DFT results

1. zinc(II) selenide: SevenNet-l3i5 (machine-learned potential) volume 23.6 A^3/atom [experiment: volume 22.76 Å³/atom (diffraction)]